Compound & System & Method & Theoretical band gap [eV] & measured \\
\hline
2H ε-gallium(II) selenide & two-dimensional (2D) nanosheet, 3 layers & HSE06@PBE & 1.93 & GaSe (trilayer, P-6m2): band gap 2.3 eV (few layers, film, 3 layers, scanning tunnelling spectroscopy) \\